Simulation summary

| compound | space group | system | method | remark | result | measured |
|---|---|---|---|---|---|---|
| B8C4Se3S | C2 | - | MACE-MPA-0 (machine-learned potential) | - | cell volume per atom 10.0 Å^3/atom | - |
| SrAl2O4 | P63 | P substituting for O (site 2 of 4), 1 in 24 | HSE | doubtful | calculated largest energy gap near the Fermi level 2.229 eV | undoped SrAl2O4 (P21): optical gap = 6.5 eV (onset of fundamental absorption in VUV spectra) |
| ordered Sn₀.₅Ge₂Si₀.₅N₄ | #216 | neutral missing N atom (v_N) (next to 3 Ge and 1 Si), periodic cell with 28 atoms | r²SCAN | - | average outward displacement of the defect's nearest neighbors 0.040 Å; maximum host-atom displacement 0.088 Å | - |
| SrHOCl(112̄0) surface | #186 | 6.2 Å thin film | r²SCAN | - | calculated minimum direct band gap 4.719 eV | - |
| alpha-silver gallium oxide | - | Bi at the Ag position (Bi_Ag), site fraction 1/13 | HISS | doubtful | calculated largest energy gap near the Fermi level 1.215 eV | undoped AgGaO2 (α, R-3m): band gap = 2.4 eV |
| SrHfO₃ (strontium hafnate) | #63 | Ru at the Sr position (Ru_Sr) (4-fold site), site fraction 1/8 | TM | doubtful: it includes the strain energy of another functional's geometry | substitutional energy 8.89 eV | - |
| Ag₂MgGeTe₄ | #121 | neutral Mg-on-Ge antisite defect (Mg_Ge), 32-site supercell, all Δμ = 0 relative to the elemental phases | PET-OMat-S+D3(BJ) (machine-learned potential) | - | defect formation enthalpy ΔHf -0.78 eV | - |
| ordered Hg₀.₁₂₅Zn₀.₈₇₅S₀.₅Te₀.₅ | #156 | neutral interstitial Cu atom (Cuᵢ), 48-site supercell, all Δμ = 0 relative to the elemental phases | HSE | doubtful: it includes the strain energy of another functional's geometry | defect formation enthalpy ΔHf 1.41 eV | - |
| GaAlInP₂As | #5 | - | r2SCANh | - | calculated band gap 2.15 eV | - |
| In₃AuMg₁₂ | #123 | neutral Au-on-Mg antisite defect (Au_Mg) (site 2 of 5), periodic cell with 32 atoms | OFR2 | doubtful | DOS within ~0.4 eV of EF 0.421 states/eV per atom | - |
| alpha2-trititanium aluminide | - | Mg at the Ti position (Mg_Ti), site fraction 1/18 | SCAN | doubtful: it includes the strain energy of another functional's geometry | substitutional energy 0.89 eV | - |
| Zn₄Mg₃O₇ | #44 | Cl at the O position (Cl_O) (site 4 of 4), site fraction 1/14 | HSE | - | calculated largest energy gap near the Fermi level 2.963 eV; calculated energy separation between the highest filled and lowest empty states 0.000 eV | - |